We ran TASK on Be5Ge2Si3N10 (space group P21, #4) and found that its theoretical electronic band gap is 5.8 eV.
We ran HSE06 on NaCdAlP2 (space group P2/m, #10) and found that its theoretical electronic band gap is 2.0 eV.
When LaBi3TeO8 (space group Cm, #8) is calculated with r²SCAN, the heat of formation is -1.7 eV per atom.
When AlTaO4 (space group C2/m) is calculated with r2SCAN+rVV10, the bulk elastic modulus is 205 GPa.
When the (118) K16Hg5Te8 surface (space group P4/mmm, #123) is calculated with r2SCAN+rVV10, the surface energy σ is 0.3 J/m2.
When the (010) YReB4 surface (space group Pbam, #55) is calculated with r²SCAN, the workfunction is 4.2 eV.
We ran r²SCAN on Ca3MgIr4Ge12 (space group Pm-3n, #223) and found that its theoretical electronic band gap is 0.0 eV.
We ran r²SCAN on RbLaO2 (space group R-3m, #166) and found that its volume per atom is 20 Å3/atom. In experiments on it, the volume is 19.82 Å³/atom (diffraction).
When Zn(N3)2 (zinc azide) (space group P21/c, #14) is calculated with r2SCAN+rVV10, the bulk elastic modulus is 29 GPa.
We ran r²SCAN on the (102) LiCaAlN2 surface (space group P21/c, #14) and found that its surface energy σ is 1.2 J/m2.
When Pd18P23S13 (space group P1, #1) is calculated with r²SCAN, the heat of formation is -0.5 eV per atom.
We ran r2SCAN+rVV10 on the (102) ordered Hg0.5Cd0.5F2 surface (space group P4/mmm, #123) and found that its surface energy σ is 0.7 J/m2.
We ran r²SCAN on SbAs7O20 (space group P1, #1) and found that its theoretical E_g (direct) is 2.11 eV and its theoretical band gap in the presence of spin-orbit coupling is 2.08 eV.
We ran r²SCAN on the (301) Zr3AlGe2Si3 surface (space group Cmcm, #63) and found that its workfunction is 4.0 eV.
We ran r²SCAN on the (001) Fe7Co4Ga surface (space group P-1, #2) and found that its surface energy σ is 2.3 J/m2.
We ran r²SCAN on the (001) surface of Co2FeAl (space group P4/mmm) and found that its surface energy σ is 2.6 J/m2.